Q: What does r2SCAN meta-GGA give for BaNa2GeSSe3 (space group P1)?
A: The volume is 27.0 Å³ per atom.

Q: What does PET-MAD-S 1.6 (machine-learned potential) give for Ba2GaNbO6 (space group Fm-3m)?
A: The volume is 13.1 Å³ per atom.

Q: What does PET-OMAD-S (machine-learned potential) give for Na2MgZrSeS3 (space group P1)?
A: The volume is 20.5 Å³ per atom.

In the lab, P (Cmce) at ambient pressure shows a volume of 19.03 Å³/atom (293 K, diffraction).
Q: What does DFT-LDA give for P (space group Pm-3m) (pressurized to 5 GPa)?
A: The volume is 13.5 Å³ per atom.

Task: estimate the r2SCAN meta-GGA result for UNi4Sn (space group F-43m) (remark: doubtful).
Answer: volume 14.3 Å³ per atom

Q: What does MACE-MPA-0 (machine-learned potential) give for CrAl3 (space group I4/mmm) (-2% uniaxial strain along [001]) (remark: not the ground state)?
A: The volume is 14.4 Å³ per atom.

In the lab, Y2Si2O7 (C2/m) shows a volume of 12.91 Å³/atom (100 K, diffraction).
Task: estimate the MACE-MPA-0 (machine-learned potential) result for γ-Y2Si2O7.
Answer: volume 13.3 Å³ per atom

Task: estimate the HSE06 hybrid DFT result for Sr2RuFeO6 (space group C2/m) (-0.5% uniaxial strain along [100]).
Answer: volume 12.0 Å³ per atom

Measurements on unstrained SiC (R3m) find a volume of 10.36 Å³/atom (diffraction).
Q: What does SevenNet-0 (machine-learned potential) give for 21H-SiC (space group P3m1) (-1% biaxial strain in the (0001) plane)?
A: The volume is 10.3 Å³ per atom.

Task: estimate the PET-OMat-S (machine-learned potential) result for Hf2Ti6SiGe3 (space group C2).
Answer: volume 17.0 Å³ per atom

Task: estimate the EAM (force field) result for PdCuAu6 (space group I4/mmm).
Answer: volume 16.1 Å³ per atom

Task: estimate the HSE06 hybrid DFT result for AuCuBrI (space group P3m1).
Answer: volume 28.8 Å³ per atom

Q: What does vdW-DF3-opt1 give for RuBi2 (space group Pnnm)?
A: The volume is 23.8 Å³ per atom.

In experiments on GeTe (Fm-3m), the volume is 27.16 Å³/atom (diffraction).
Q: What does SCAN+rVV10 give for cubic GeTe?
A: The volume is 25.8 Å³ per atom.

Q: What does HSE06 hybrid DFT give for K2TaAlO6 (space group Fm-3m) (-4.5% uniaxial strain along [001])?
A: The volume is 11.6 Å³ per atom.

Q: What does r2SCAN meta-GGA give for La4Ge2SSe (space group Cmmm)?
A: The volume is 29.0 Å³ per atom.

Task: estimate the r2SCAN+D3(BJ) result for Ti3S4Se2 (space group P3m1).
Answer: volume 20.7 Å³ per atom

Task: estimate the HSE06 hybrid DFT result for MgScAg2 (space group P4/mmm).
Answer: volume 19.4 Å³ per atom

Task: estimate the GGA-PBEsol result for MgCdPt4Ga2 (space group Cmmm).
Answer: volume 15.2 Å³ per atom

Q: What does HSE06 hybrid DFT give for KBaTeF (space group P4/nmm)?
A: The volume is 31.1 Å³ per atom.

Task: estimate the r2SCAN meta-GGA result for CaZn2O3 (space group Pmmn).
Answer: volume 11.5 Å³ per atom

Q: What does PET-OMat-S (machine-learned potential) give for V6MnCo (space group Cmmm) (ε_biax = +1.5% in the (010) plane)?
A: The volume is 12.7 Å³ per atom.

Task: estimate the HSE06 hybrid DFT result for CsK2Au3Sb2 (space group R-3m).
Answer: volume 33.1 Å³ per atom

Q: What does r2SCAN+D3(BJ) give for MgV2O2F8 (space group C2/m)?
A: The volume is 13.7 Å³ per atom.